Calculated properties

[PBEsol] Mg2Sn2Se3Te [Cm], -1% biaxial strain in the (100) plane: volume = 25 Å³/atom
[PET-OMAD-S (machine-learned potential)] Sr₃Si₅ [P6̄2m]: volume = 24 Å³/atom
[HSE06] Ti5Al2 [C2/m], at 12 GPa: volume = 15 Å³/atom
[r2SCAN] Al₆Cu₂NiCoIr₂ [I4mm]: volume = 13 Å³/atom
[HISS] T′-CuLa₂O₄ [I4/mmm], (110) biaxial strain, ε = +3%: volume = 15 Å³/atom [measured: unstrained CuLa2O4 (Cmce): volume 13.63 Å³/atom (diffraction)]
[BEEF-vdW] ZnCaBaCs₂Se₄ [Cm], (010) biaxial strain, ε = +2%: volume = 39 Å³/atom
[MS-B86bl] ordered Nb₀.₅Ta₀.₅WSi [Fmm2]: volume = 15 Å³/atom
[HISS+SOC] Ba3Al2Zn [P4/mmm]: volume = 36 Å³/atom
[r2SCAN] TiSi₂C₃ [P3m1]: volume = 11 Å³/atom
[AM05] zinc-blende CdSe [F-43m], +1% biaxial strain in the (110) plane: volume = 29 Å³/atom [measured: unstrained CdSe (P63mc): volume 28.05 Å³/atom (diffraction)]
[HSE06] AlCuMg₂Se₄ [I4̄2m]: volume = 24 Å³/atom
[LDA] AlPdSb [F4̄3m]: volume = 19 Å³/atom
[PBEsol] ordered Ga₀.₅Al₀.₅BP₂ [Amm2], (001) biaxial strain, ε = -2%: volume = 15 Å³/atom
[PET-OMAD-S (machine-learned potential)] TiWSi2C4 [P3m1]: volume = 12 Å³/atom
[LDA] Br₄ICl₃ [Imm2]: volume = 27 Å³/atom
[CHGNet 0.3.0 (machine-learned potential)] FeMgF₆ [R3̄]: volume = 14 Å³/atom